Relaxed structures from a DFT study of Mn on Li's site in LiNbO3 (R3c)

They can include metastable forms and reference structures, such as a clean host or a free molecule. Learned potentials proposed many of the starting structures, and made any amorphous part.

A periodic cell (15 Li, 1 Mn, 16 Nb and 48 O atoms, charge +1, net moment 5 μB), relaxed in DD-RSH-CAM:
80
Lattice="-5.1376 -8.8986 0 -10.2753 0 0 -5.1376 -2.9662 -9.2559" pbc="T T T"
Nb -17.91 -10.354 -8.544
Nb -12.894 -10.332 -8.543
Nb -15.422 -5.999 -8.543
Nb -10.272 -5.929 -8.529
O -9.309 -10.638 -7.705
O -12.232 -8.854 -7.655
O -9.263 -7.223 -7.659
O -11.9 -6.168 -7.663
O -6.766 -6.174 -7.662
O -14.824 -4.419 -7.703
O -9.661 -4.411 -7.657
O -11.823 -2.773 -7.658
O -6.687 -2.748 -7.702
O -14.475 -10.598 -7.649
O -17.346 -8.863 -7.643
O -14.414 -7.24 -7.647
Li -10.259 -8.905 -6.988
Li -12.85 -4.454 -6.989
Li -7.7 -4.438 -6.99
Li -15.408 -8.898 -6.896
Nb -12.834 -7.41 -6.214
Nb -7.712 -7.404 -6.214
Nb -10.279 -2.971 -6.214
Nb -5.137 -2.962 -6.209
O -10.886 -10.344 -5.358
O -8.718 -8.707 -5.353
O -13.461 -5.896 -5.352
O -6.15 -4.254 -5.358
O -16.026 -10.348 -5.346
O -13.853 -8.702 -5.347
O -16.367 -7.64 -5.337
O -11.22 -7.635 -5.327
O -8.327 -5.892 -5.336
O -11.286 -4.264 -5.337
O -13.796 -3.195 -5.348
O -8.656 -3.19 -5.342
Li -17.973 -10.367 -4.665
Li -12.85 -10.373 -4.663
Li -15.407 -5.936 -4.663
Li -10.273 -5.926 -4.658
Nb -15.409 -8.895 -3.912
Nb -10.273 -8.884 -3.921
Nb -7.711 -4.453 -3.921
Nb -12.83 -4.449 -3.921
O -11.883 -9.136 -3.044
O -6.752 -9.132 -3.026
O -14.801 -7.387 -3.02
O -9.655 -7.382 -3.021
O -11.837 -5.743 -3.024
O -6.7 -5.725 -3.039
O -9.329 -4.68 -3.026
O -4.193 -4.683 -3.04
O -12.239 -2.941 -3.037
O -7.088 -2.928 -3.035
O -9.27 -1.284 -3.022
O -4.127 -1.293 -3.038
Li -12.843 -7.431 -2.355
Li -7.684 -7.414 -2.349
Li -10.279 -2.951 -2.349
Li -5.133 -2.966 -2.345
Nb -10.275 -5.927 -1.62
Nb -5.115 -5.88 -1.626
Nb -7.675 -1.522 -1.627
Nb -2.621 -1.484 -1.627
O -13.423 -8.865 -0.75
O -8.315 -8.868 -0.721
O -11.28 -7.219 -0.716
O -6.163 -7.191 -0.75
O -13.803 -6.159 -0.709
O -8.662 -6.154 -0.706
O -10.89 -4.418 -0.715
O -5.751 -4.398 -0.725
O -8.714 -2.765 -0.721
O -3.593 -2.777 -0.726
O -11.246 -1.738 -0.742
O -6.077 -1.716 -0.716
Mn -15.412 -8.895 -0.075
Li -7.681 -4.426 -0.025
Li -2.59 -4.428 -0.021
Li -5.133 -0.023 -0.025

A periodic cell (15 Li, 1 Mn, 16 Nb and 48 O atoms, net moment 4 μB), relaxed in DD-RSH-CAM with forces of up to 0.14 eV/Å left:
80
Lattice="-5.1376 -8.8986 0 -10.2753 0 0 -5.1376 -2.9662 -9.2559" pbc="T T T"
Li -7.704 -7.403 -9.254
Li -12.81 -7.391 -9.236
Nb -17.848 -10.358 -8.571
Nb -15.459 -6.057 -8.58
Nb -12.908 -10.324 -8.545
Nb -10.271 -5.929 -8.526
O -9.324 -10.651 -7.721
O -14.495 -10.597 -7.654
O -12.239 -8.848 -7.659
O -9.277 -7.224 -7.657
O -11.905 -6.165 -7.666
O -14.85 -4.409 -7.708
O -9.659 -4.412 -7.654
O -6.715 -2.744 -7.718
O -17.362 -8.856 -7.618
O -14.403 -7.239 -7.64
O -6.794 -6.159 -7.634
O -11.822 -2.797 -7.636
Li -10.221 -8.964 -6.99
Li -12.891 -4.473 -6.995
Li -7.677 -4.432 -6.977
Li -15.41 -8.904 -6.869
Nb -5.099 -2.97 -6.266
Nb -12.84 -7.411 -6.214
Nb -7.7 -7.404 -6.221
Nb -10.286 -2.97 -6.211
O -10.871 -10.344 -5.399
O -8.722 -8.7 -5.356
O -13.463 -5.893 -5.353
O -6.16 -4.236 -5.379
O -13.781 -3.212 -5.358
O -8.649 -3.171 -5.361
O -16.03 -10.347 -5.345
O -13.859 -8.703 -5.346
O -16.364 -7.643 -5.334
O -11.226 -7.63 -5.334
O -8.331 -5.886 -5.344
O -11.274 -4.274 -5.328
Li -12.799 -10.374 -4.658
Li -10.255 -5.935 -4.68
Li -17.969 -10.376 -4.633
Li -5.137 -5.912 -4.633
Nb -7.698 -4.441 -3.952
Nb -15.407 -8.897 -3.901
Nb -10.268 -8.905 -3.947
Nb -12.823 -4.45 -3.92
O -11.899 -9.152 -3.076
O -6.687 -5.714 -3.06
O -9.313 -4.645 -3.073
O -4.12 -1.32 -3.056
O -6.763 -9.127 -3.033
O -14.801 -7.388 -3.014
O -9.663 -7.433 -3.03
O -11.837 -5.741 -3.031
O -4.195 -4.686 -3.045
O -12.24 -2.936 -3.044
O -7.079 -2.908 -3.041
O -9.289 -1.29 -3.013
Li -12.809 -7.478 -2.283
Li -7.653 -7.409 -2.297
Li -5.134 -2.978 -2.332
Li -10.297 -2.932 -2.282
Nb -10.214 -5.908 -1.698
Nb -5.117 -5.876 -1.618
Nb -7.666 -1.531 -1.632
Nb -2.635 -1.478 -1.625
O -13.428 -8.86 -0.774
O -6.175 -7.201 -0.769
O -11.256 -1.708 -0.755
O -8.343 -8.866 -0.727
O -11.36 -7.215 -0.666
O -8.636 -6.163 -0.714
O -13.832 -6.14 -0.689
O -5.767 -4.388 -0.73
O -10.912 -4.345 -0.66
O -8.705 -2.752 -0.714
O -3.596 -2.782 -0.724
O -6.068 -1.706 -0.714
Mn -15.394 -8.897 -0.065
Li -10.283 -8.897 -0.004

A periodic cell (15 Li, 1 Mn, 16 Nb and 48 O atoms, charge -1, net moment 1 μB), relaxed in DD-RSH-CAM:
80
Lattice="-5.1376 -8.8986 0 -10.2753 0 0 -5.1376 -2.9662 -9.2559" pbc="T T T"
Li -15.387 -11.802 -9.229
Mn -5.141 -2.962 -9.158
Nb -17.911 -10.403 -8.586
Nb -12.815 -10.31 -8.614
Nb -15.393 -6.024 -8.61
Nb -10.275 -5.926 -8.533
O -9.351 -10.606 -7.708
O -14.4 -7.261 -7.668
O -9.271 -7.23 -7.664
O -11.901 -6.178 -7.671
O -14.817 -4.421 -7.678
O -11.856 -2.807 -7.662
O -14.536 -10.681 -7.631
O -17.394 -8.893 -7.605
O -12.192 -8.858 -7.642
O -6.762 -6.171 -7.645
O -9.653 -4.448 -7.633
O -6.641 -2.846 -7.619
Li -15.398 -8.952 -6.975
Li -10.238 -8.902 -6.981
Li -12.852 -4.448 -6.955
Li -7.686 -4.445 -6.984
Nb -7.662 -7.39 -6.28
Nb -5.182 -2.981 -6.25
Nb -10.233 -2.899 -6.256
Nb -12.842 -7.429 -6.221
O -13.854 -8.725 -5.352
O -13.472 -5.912 -5.371
O -11.299 -4.259 -5.36
O -13.788 -3.209 -5.364
O -16.05 -10.336 -5.329
O -10.888 -10.347 -5.328
O -8.747 -8.644 -5.298
O -16.357 -7.64 -5.339
O -11.237 -7.627 -5.321
O -8.33 -5.878 -5.327
O -6.139 -4.253 -5.282
O -8.661 -3.179 -5.32
Li -7.721 -10.364 -4.687
Li -10.286 -5.902 -4.692
Li -15.375 -5.915 -4.635
Li -7.697 -1.491 -4.64
Nb -10.239 -8.909 -3.96
Nb -7.716 -4.504 -3.957
Nb -12.8 -4.408 -3.98
Nb -15.418 -8.893 -3.912
O -11.854 -5.73 -3.056
O -4.191 -4.696 -3.069
O -11.899 -9.139 -3.024
O -6.765 -9.112 -3.032
O -14.78 -7.379 -3.049
O -9.697 -7.401 -2.971
O -6.712 -5.749 -3.027
O -9.36 -4.676 -3.019
O -12.237 -2.921 -3.036
O -7.138 -2.939 -2.987
O -9.29 -1.285 -3.031
O -4.121 -1.307 -3.036
Li -12.824 -7.411 -2.353
Li -7.695 -7.421 -2.352
Li -5.14 -2.996 -2.374
Li -10.25 -2.959 -2.333
Nb -10.251 -5.912 -1.683
Nb -7.646 -1.503 -1.665
Nb -5.086 -5.883 -1.645
Nb -2.605 -1.475 -1.616
O -6.101 -7.238 -0.78
O -13.491 -8.865 -0.729
O -8.331 -8.854 -0.734
O -11.332 -7.177 -0.678
O -13.788 -6.125 -0.721
O -8.698 -6.115 -0.703
O -10.919 -4.373 -0.708
O -5.747 -4.404 -0.74
O -3.577 -2.772 -0.72
O -8.728 -2.738 -0.699
O -11.234 -1.671 -0.737
O -6.077 -1.706 -0.702
Li -12.826 -4.455 -0.023
Li -7.685 -4.418 -0.027

A periodic cell (15 Li, 1 Mn, 16 Nb and 48 O atoms, charge -1, net moment 3 μB), relaxed in DD-RSH-CAM:
80
Lattice="-5.1376 -8.8986 0 -10.2753 0 0 -5.1376 -2.9662 -9.2559" pbc="T T T"
Li -15.38 -11.806 -9.226
Nb -17.899 -10.396 -8.578
Nb -12.828 -10.299 -8.605
Nb -15.395 -6.037 -8.598
Nb -10.275 -5.93 -8.526
O -9.327 -10.61 -7.695
O -14.395 -7.277 -7.665
O -9.273 -7.234 -7.663
O -11.906 -6.175 -7.671
O -14.83 -4.447 -7.663
O -11.848 -2.808 -7.655
O -14.54 -10.683 -7.629
O -17.381 -8.882 -7.601
O -12.183 -8.852 -7.64
O -6.767 -6.174 -7.643
O -9.649 -4.45 -7.631
O -6.655 -2.826 -7.602
Li -15.395 -8.953 -6.959
Li -10.227 -8.916 -6.983
Li -12.863 -4.443 -6.952
Li -7.681 -4.438 -6.987
Nb -7.662 -7.394 -6.273
Nb -5.181 -2.979 -6.264
Nb -10.237 -2.902 -6.254
Nb -12.842 -7.43 -6.223
O -13.853 -8.726 -5.351
O -13.472 -5.915 -5.371
O -11.304 -4.264 -5.362
O -13.788 -3.205 -5.365
O -16.049 -10.336 -5.325
O -10.889 -10.346 -5.33
O -8.739 -8.648 -5.302
O -16.356 -7.639 -5.334
O -11.233 -7.629 -5.32
O -8.33 -5.878 -5.333
O -6.138 -4.249 -5.282
O -8.662 -3.178 -5.317
Li -17.992 -10.368 -4.684
Li -10.288 -5.9 -4.692
Li -15.375 -5.91 -4.634
Li -7.693 -1.489 -4.633
Nb -10.246 -8.911 -3.966
Nb -7.71 -4.496 -3.964
Nb -12.804 -4.41 -3.986
Nb -15.417 -8.892 -3.913
O -11.858 -5.731 -3.057
O -4.196 -4.689 -3.072
O -11.901 -9.141 -3.031
O -6.759 -9.115 -3.022
O -14.786 -7.381 -3.04
O -9.696 -7.41 -2.97
O -6.71 -5.746 -3.036
O -9.354 -4.672 -3.019
O -12.237 -2.923 -3.041
O -7.132 -2.935 -2.988
O -9.29 -1.277 -3.02
O -4.121 -1.313 -3.039
Li -5.144 -2.994 -2.374
Li -12.817 -7.419 -2.342
Li -7.687 -7.418 -2.349
Li -10.254 -2.958 -2.324
Nb -10.248 -5.911 -1.686
Nb -5.091 -5.865 -1.652
Nb -7.634 -1.506 -1.666
Nb -2.623 -1.488 -1.625
O -6.139 -7.198 -0.793
O -13.451 -8.851 -0.737
O -8.316 -8.863 -0.728
O -11.328 -7.169 -0.67
O -13.804 -6.131 -0.713
O -8.702 -6.113 -0.7
O -10.918 -4.381 -0.701
O -5.752 -4.391 -0.743
O -3.589 -2.784 -0.723
O -8.732 -2.723 -0.696
O -11.253 -1.715 -0.739
O -6.067 -1.707 -0.703
Mn -5.154 -8.893 -0.013
Li -12.832 -4.455 -0.024
Li -7.684 -4.409 -0.028

A periodic cell (15 Li, 1 Mn, 16 Nb and 48 O atoms, charge -2, net moment 4 μB), relaxed in DD-RSH-CAM with forces of up to 0.16 eV/Å left:
80
Lattice="-5.1376 -8.8986 0 -10.2753 0 0 -5.1376 -2.9662 -9.2559" pbc="T T T"
Nb -17.889 -10.405 -8.611
Nb -12.887 -10.363 -8.599
Nb -15.393 -6.036 -8.637
Nb -10.257 -5.966 -8.587
O -9.339 -10.616 -7.667
O -9.278 -7.239 -7.656
O -6.714 -2.758 -7.693
O -14.489 -10.585 -7.641
O -17.409 -8.888 -7.564
O -12.259 -8.873 -7.614
O -14.41 -7.251 -7.644
O -11.913 -6.157 -7.648
O -6.774 -6.175 -7.646
O -14.88 -4.407 -7.629
O -9.693 -4.432 -7.601
O -11.83 -2.801 -7.641
Li -10.259 -8.937 -7.002
Li -12.87 -4.474 -7.019
Li -7.694 -4.472 -7.01
Li -15.423 -8.913 -6.932
Nb -12.811 -7.41 -6.275
Nb -7.651 -7.402 -6.298
Nb -10.241 -2.976 -6.27
Nb -5.087 -2.967 -6.284
O -16.033 -10.334 -5.33
O -10.895 -10.327 -5.349
O -13.852 -8.66 -5.294
O -8.725 -8.628 -5.259
O -16.345 -7.629 -5.334
O -11.221 -7.619 -5.331
O -13.47 -5.88 -5.346
O -8.332 -5.87 -5.336
O -11.275 -4.215 -5.272
O -6.148 -4.186 -5.281
O -13.775 -3.177 -5.345
O -8.644 -3.166 -5.344
Li -17.959 -10.36 -4.705
Li -12.813 -10.368 -4.673
Li -15.395 -5.927 -4.691
Li -10.244 -5.928 -4.685
Nb -15.399 -8.928 -3.964
Nb -10.246 -8.931 -4.006
Nb -12.813 -4.485 -3.977
Nb -7.69 -4.509 -4.002
O -11.912 -9.15 -3.026
O -6.77 -9.121 -3.011
O -14.829 -7.403 -2.972
O -11.855 -5.762 -3.021
O -6.705 -5.755 -3.038
O -9.348 -4.683 -3.016
O -4.212 -4.672 -3.027
O -12.278 -2.956 -2.977
O -9.289 -1.295 -3.014
O -4.139 -1.319 -3.032
O -9.722 -7.414 -2.942
O -7.15 -2.962 -2.948
Li -7.691 -7.432 -2.367
Li -10.275 -2.983 -2.351
Li -5.151 -2.996 -2.361
Li -12.835 -7.469 -2.347
Nb -10.217 -5.93 -1.715
Nb -5.08 -5.891 -1.68
Nb -7.619 -1.508 -1.704
Nb -2.592 -1.487 -1.687
O -8.334 -8.853 -0.707
O -13.429 -8.822 -0.722
O -6.164 -7.166 -0.692
O -13.802 -6.137 -0.704
O -8.641 -6.14 -0.71
O -10.895 -4.39 -0.702
O -5.762 -4.391 -0.712
O -3.589 -2.733 -0.663
O -11.245 -1.713 -0.739
O -6.063 -1.698 -0.708
O -11.293 -7.135 -0.619
O -8.737 -2.692 -0.646
Mn -15.393 -8.897 -0.061
Li -7.672 -4.416 -0.063
Li -10.258 -8.91 -0.05
Li -12.824 -4.429 -0.033

A periodic cell (15 Li, 1 Mn, 16 Nb and 48 O atoms, charge -1, net moment 5 μB), relaxed in DD-RSH-CAM:
80
Lattice="-5.1376 -8.8986 0 -10.2753 0 0 -5.1376 -2.9662 -9.2559" pbc="T T T"
Nb -17.887 -10.41 -8.614
Nb -15.391 -6.044 -8.639
Nb -12.896 -10.321 -8.542
Nb -10.277 -5.919 -8.528
O -9.332 -10.62 -7.667
O -14.386 -7.257 -7.652
O -9.288 -7.22 -7.66
O -11.905 -6.157 -7.661
O -6.715 -2.746 -7.704
O -14.484 -10.59 -7.649
O -17.416 -8.887 -7.574
O -12.218 -8.855 -7.646
O -6.767 -6.177 -7.65
O -14.884 -4.415 -7.629
O -9.647 -4.413 -7.648
O -11.809 -2.805 -7.648
Li -10.233 -8.919 -6.982
Li -12.882 -4.464 -7.004
Li -7.67 -4.459 -6.984
Li -15.44 -8.903 -6.928
Nb -7.646 -7.402 -6.304
Nb -5.078 -2.965 -6.279
Nb -12.854 -7.41 -6.218
Nb -10.29 -2.972 -6.213
O -13.475 -5.892 -5.353
O -16.037 -10.351 -5.343
O -10.892 -10.332 -5.348
O -13.847 -8.714 -5.34
O -8.731 -8.62 -5.273
O -16.333 -7.648 -5.34
O -11.239 -7.62 -5.332
O -8.324 -5.873 -5.339
O -11.275 -4.279 -5.328
O -6.154 -4.18 -5.291
O -13.763 -3.193 -5.344
O -8.666 -3.169 -5.346
Li -7.704 -10.332 -4.68
Li -10.24 -5.955 -4.671
Li -15.415 -5.909 -4.673
Li -7.682 -1.496 -4.665
Nb -10.247 -8.939 -4.013
Nb -7.687 -4.51 -4.006
Nb -15.414 -8.884 -3.908
Nb -12.831 -4.442 -3.917
O -11.904 -9.148 -3.025
O -6.761 -9.124 -3.031
O -14.787 -7.388 -3.014
O -9.724 -7.415 -2.954
O -6.683 -5.755 -3.044
O -11.865 -5.748 -3.023
O -9.341 -4.684 -3.017
O -4.2 -4.674 -3.042
O -7.155 -2.961 -2.959
O -12.222 -2.946 -3.029
O -9.293 -1.279 -3.02
O -4.113 -1.325 -3.045
Li -7.718 -7.422 -2.37
Li -5.168 -2.979 -2.365
Li -12.816 -7.448 -2.335
Li -10.243 -2.973 -2.338
Nb -10.21 -5.932 -1.714
Nb -7.614 -1.505 -1.709
Nb -5.13 -5.884 -1.621
Nb -2.639 -1.484 -1.625
O -8.335 -8.867 -0.722
O -13.425 -8.826 -0.723
O -6.151 -7.213 -0.738
O -8.626 -6.159 -0.713
O -13.821 -6.137 -0.707
O -10.89 -4.4 -0.702
O -5.768 -4.397 -0.724
O -3.588 -2.794 -0.718
O -8.744 -2.682 -0.657
O -11.264 -1.716 -0.743
O -6.049 -1.715 -0.712
O -11.293 -7.132 -0.628
Li -10.281 -8.887 -0.034
Li -12.825 -4.457 -0.026
Li -7.698 -4.394 -0.046
Mn -10.248 -0.026 -0.046

A periodic cell (16 Li, 16 Nb and 48 O atoms), relaxed in HSE06 with forces of up to 0.14 eV/Å left:
80
Lattice="-5.1376 -8.8986 0 -10.2753 0 0 -5.1376 -2.9662 -9.2559" pbc="T T T"
Nb -17.976 -10.382 -8.54
Nb -12.826 -10.381 -8.545
Nb -15.408 -5.929 -8.542
Nb -10.266 -5.931 -8.539
O -14.477 -10.614 -7.677
O -9.343 -10.607 -7.669
O -17.347 -8.865 -7.658
O -12.209 -8.873 -7.653
O -14.413 -7.242 -7.666
O -9.277 -7.246 -7.662
O -11.911 -6.162 -7.671
O -6.773 -6.156 -7.668
O -14.78 -4.414 -7.658
O -9.638 -4.419 -7.653
O -11.844 -2.794 -7.663
O -6.709 -2.797 -7.66
Li -15.399 -8.909 -6.974
Li -10.259 -8.9 -6.971
Li -7.704 -4.459 -6.974
Li -12.833 -4.447 -6.948
Nb -12.846 -7.412 -6.226
Nb -7.701 -7.411 -6.23
Nb -10.267 -2.957 -6.229
Nb -5.139 -2.961 -6.229
O -16.049 -10.342 -5.359
O -10.906 -10.344 -5.354
O -13.851 -8.727 -5.355
O -8.713 -8.72 -5.355
O -13.481 -5.892 -5.356
O -8.338 -5.888 -5.358
O -11.286 -4.274 -5.355
O -16.357 -7.622 -5.338
O -11.218 -7.623 -5.336
O -6.141 -4.271 -5.349
O -13.787 -3.178 -5.343
O -8.648 -3.171 -5.337
Li -17.978 -10.371 -4.653
Li -10.275 -5.918 -4.674
Li -12.836 -10.378 -4.64
Li -15.391 -5.914 -4.632
Nb -15.407 -8.898 -3.918
Nb -10.264 -8.893 -3.915
Nb -12.833 -4.449 -3.914
Nb -7.702 -4.45 -3.914
O -11.907 -9.124 -3.041
O -6.771 -9.119 -3.04
O -14.779 -7.383 -3.028
O -9.635 -7.383 -3.025
O -11.843 -5.763 -3.034
O -6.712 -5.762 -3.032
O -9.343 -4.672 -3.037
O -4.207 -4.679 -3.045
O -12.21 -2.934 -3.029
O -7.072 -2.932 -3.031
O -9.277 -1.31 -3.033
O -4.133 -1.311 -3.038
Li -12.828 -7.418 -2.335
Li -7.689 -7.43 -2.344
Li -10.253 -2.971 -2.326
Li -5.13 -2.98 -2.346
Nb -10.268 -5.929 -1.595
Nb -5.133 -5.924 -1.601
Nb -7.7 -1.477 -1.601
Nb -2.567 -1.479 -1.601
O -13.475 -8.855 -0.726
O -8.34 -8.858 -0.727
O -11.284 -7.238 -0.725
O -6.147 -7.238 -0.721
O -13.786 -6.14 -0.709
O -8.647 -6.141 -0.701
O -10.91 -4.407 -0.728
O -5.771 -4.408 -0.729
O -8.717 -2.79 -0.724
O -3.572 -2.791 -0.724
O -11.216 -1.692 -0.71
O -6.079 -1.695 -0.71
Li -15.404 -8.898 -0.012
Li -10.257 -8.871 0.001
Li -12.831 -4.445 -0.023
Li -7.701 -4.428 -0.016

A periodic cell (16 Li, 16 Nb and 48 O atoms), relaxed in DD-RSH-CAM with forces of up to 0.11 eV/Å left:
80
Lattice="-5.1376 -8.8986 0 -10.2753 0 0 -5.1376 -2.9662 -9.2559" pbc="T T T"
Li -15.393 -11.835 -9.246
Nb -17.976 -10.381 -8.542
Nb -12.832 -10.379 -8.543
Nb -15.408 -5.93 -8.542
Nb -10.27 -5.931 -8.541
O -14.471 -10.63 -7.674
O -9.33 -10.621 -7.67
O -17.372 -8.869 -7.654
O -12.23 -8.873 -7.651
O -14.403 -7.222 -7.664
O -9.271 -7.224 -7.66
O -11.896 -6.179 -7.668
O -6.761 -6.172 -7.667
O -14.802 -4.417 -7.659
O -9.663 -4.423 -7.652
O -11.837 -2.774 -7.662
O -6.7 -2.778 -7.659
Li -15.398 -8.909 -6.96
Li -10.253 -8.906 -6.974
Li -7.703 -4.454 -6.977
Li -12.839 -4.439 -6.941
Nb -12.844 -7.412 -6.226
Nb -7.7 -7.409 -6.23
Nb -10.27 -2.957 -6.228
Nb -5.137 -2.962 -6.225
O -16.028 -10.343 -5.353
O -10.885 -10.345 -5.353
O -13.863 -8.703 -5.352
O -13.459 -5.896 -5.352
O -8.32 -5.89 -5.353
O -11.293 -4.256 -5.352
O -8.724 -8.697 -5.349
O -16.37 -7.643 -5.336
O -11.233 -7.637 -5.332
O -6.153 -4.252 -5.345
O -13.795 -3.197 -5.344
O -8.665 -3.19 -5.334
Li -10.281 -5.912 -4.673
Li -17.975 -10.373 -4.645
Li -12.834 -10.378 -4.627
Li -15.386 -5.909 -4.624
Nb -15.407 -8.895 -3.911
Nb -10.266 -8.895 -3.915
Nb -7.702 -4.453 -3.914
Nb -12.831 -4.446 -3.916
O -11.896 -9.143 -3.042
O -6.758 -9.135 -3.037
O -14.802 -7.383 -3.028
O -9.662 -7.388 -3.021
O -11.838 -5.74 -3.033
O -6.703 -5.742 -3.031
O -9.329 -4.689 -3.035
O -4.193 -4.694 -3.045
O -12.234 -2.935 -3.03
O -7.098 -2.936 -3.032
O -9.269 -1.289 -3.034
O -4.126 -1.29 -3.036
Li -12.825 -7.424 -2.328
Li -7.684 -7.426 -2.335
Li -10.255 -2.965 -2.316
Li -5.133 -2.981 -2.341
Nb -10.27 -5.926 -1.601
Nb -5.134 -5.926 -1.599
Nb -7.699 -1.479 -1.601
Nb -2.57 -1.479 -1.598
O -13.453 -8.859 -0.728
O -8.32 -8.863 -0.724
O -11.295 -7.214 -0.724
O -6.158 -7.22 -0.721
O -13.801 -6.156 -0.709
O -8.666 -6.156 -0.706
O -10.89 -4.409 -0.727
O -5.75 -4.412 -0.729
O -8.724 -2.769 -0.726
O -3.583 -2.773 -0.722
O -11.23 -1.71 -0.713
O -6.093 -1.715 -0.71
Li -15.401 -8.899 -0.015
Li -12.831 -4.441 -0.024
Li -7.699 -4.424 -0.013
